Calculated properties

| formula | symmetry | case | theory | result | measured |
|---|---|---|---|---|---|
| Rb2SnClBr5 | I4mm | - | PET-OMAD-S (machine-learned potential) | formation energy -1.37 eV per atom | - |
| MnN2Se2 | P-3m1 | - | PBEsol+SOC | magnetic moment 0.58 μB per atom | - |
| LiZn2ScO4 | Ama2 | - | MACE-MPA-0 (machine-learned potential) | volume 12.5 Å³ per atom | - |
| chalcopyrite silver indium telluride | - | 2 GPa | hybrid DFT (HSE06) | calculated smallest direct gap 1.091 eV | AgInTe2 (I-42d) at ambient pressure: smallest direct gap = 1.12 eV (300 K, absorption) |
| CO2 (carbon dioxide) | R-3c | 0.5 GPa | rVV10 | calculated band gap 6.33 eV | - |
| purple plague (AuAl2) | - | - | BEEF-vdW | volume 18.8 Å³ per atom | volume = 18.00 Å³/atom (diffraction) |
| Cr3Zn | Cmmm | on the lattice of Cr3Cu | DFT (r2SCAN) | mean distance to the nearest neighbour 2.419 Å; mean distance from the Zn site to its 14 nearest neighbours 2.653 Å | - |
| NpCuSbO | P4/nmm | - | DFT (r2SCAN) | formation energy -1.64 eV per atom | - |